Computed values

Calculations on O-site As (site 2 of 4) in bronze-phase titanium dioxide (1 in 24) with r²SCAN yield a net μ_spin per cell of 1 μ_B.
With OFR2, we obtain for A15 niobium-tin [Pm-3n] a near-Fermi-level density of states (DOS, window half-width ≈ 0.4 eV) of 1.174 states/eV per atom.
With HSE06, we obtain for Se3TaTl [Pnma] a lattice parameter a of 9.818 Å, a unit cell dimension b of 3.656 Å, a unit-cell edge length c of 15.16 Å, a D_calc of 7.592 g/cm³, a mean nearest-neighbour (NN) spacing of 2.615 Å and a minimum atomic pair distance r_min of 2.369 Å. In the lab, Se3TaTl (Pnma) shows a = 9.554, b = 3.624, c = 14.727 Å (on the paper's own axes).
With r²SCAN, we obtain for neutral antisite In on the Ti sublattice (next to 4 In and 4 Ti) in InTi3 [Fm-3m] (32-atom cell, Ti-rich) an E_form of 0.99 eV.
With AM05, we obtain for the (101) surface of Hf3Mn2Pd [P4/mmm] (9.0 Å film) a total magnetic moment per atom of 0.41 μB per atom.
With HISS, we obtain for the (010) surface of In2S3 [Fddd] (10.7 Å film) an E_vac − E_VBM of 6.95 eV.
With r²SCAN, we obtain for the (1 0 0) surface of BiHfMg [P4/nmm] (4.3 Å film) a calculated E_gap of 0.00 eV.
With PBEsol, we obtain for the (10-10) surface of Zr6Al2P [P-62m] (19.5 Å film) a workfunction of 3.81 eV.
Calculations on ordered ZnGe0.5Si0.5As2 [P1] with MS1 yield a calculated E_gap of 0.00 eV.
Calculations on Cu3Mg2P [P63/mmc] with PET-OMat-S (machine-learned potential) yield an elastic stiffness c44 of 40.23 GPa, a polycrystalline Poisson's ratio ν (Hill average) of 0.298, a speed of sound (longitudinal, polycrystalline) of 5.429 km/s, a shear sound speed (polycrystalline) of 2.913 km/s and a θD from elastic constants of 399.2 K.
With r²SCAN+rVV10, we obtain for the (1 1 0) surface of MnRuVZn [F-43m] (8.3 Å film) (remark: doubtful) a total magnetic moment per atom of 0.63 μB per atom.
With r²SCAN, we obtain for Se-site S (site 2 of 4) in a sheet of ordered Hf0.5Zr0.25Ti0.25Se2 (1 in 16) a calculated largest energy gap near the Fermi level of 0.602 eV and a calculated E_gap (HOMO-LUMO) of 0.602 eV.
Calculations on the (1 1 0) surface of C3Hf3N2Nb2 [I4/mmm] (9.0 Å film) with MACE-MPA-0 (machine-learned potential) yield a surface energy per unit area of 1.73 J/m2.
Calculations on neutral antisite Se on the Al sublattice in silver aluminum selenide [R-3m] (28-atom cell) with AK13 yield a calculated largest energy gap near the Fermi level of 1.379 eV and a calculated E_gap (HOMO-LUMO) of 0.000 eV. In experiments on undoped AgAlSe2 (chalcopyrite, I-42d), the band gap is 2.55 eV.
With HSE06, we obtain for a (100)-oriented slab of AlCu5Zn2 (about 7 Å thick ({110} on the underlying tetragonal axes), with Ga for the outermost Al) (remark: doubtful) a near-Fermi-level density of states (DOS, window half-width ≈ 0.2 eV) of 0.292 states/eV per atom.
Calculations on Co4FeNi3 [R3m] with MACE-MPA-0 (machine-learned potential) yield an elastic stiffness c44 of 74.59 GPa, a polycrystalline Poisson's ratio ν (Hill average) of 0.299, a speed of sound (longitudinal, polycrystalline) of 5.933 km/s, a shear sound speed (polycrystalline) of 3.177 km/s and a θD from elastic constants of 473.3 K.